| Crystal | Space group | System | Theory | Calculated bandgap energy [eV] | measured |
|---|---|---|---|---|---|
| Mg6YSc3Co4 | #8 | - | HSEsol+SOC | 0.00 | - |
| HfTiTaPd | #99 | (110) face, d_slab = 9.1 Å | r²SCAN+SOC | 0.00 | - |
| Cs2AgCuO4 | #38 | (010) face, d_slab = 10.4 Å | HISS | 3.44 | - |
| L12 Pt3Sn | - | (311) face, d_slab = 7.2 Å | PBEsol | 0.00 | - |
| Ir2AuZn3 | P4/mmm | (101) surface, 11.6 Å film | LDA | 0.00 | - |
| YbNi4As2 | #136 | (001) face, d_slab = 3.7 Å | r2SCAN | 0.00 | bulk YbNi4As2 (P42/mnm): band gap = 0 eV (a metal, no gap) |
| SrNiSi3 | #107 | (100) face, d_slab = 8.3 Å | HSE06 | 0.00 | - |
| Rb4BeP2 | R-3m | (11-20) surface, 11.5 Å film | PBEsol | 0.57 | - |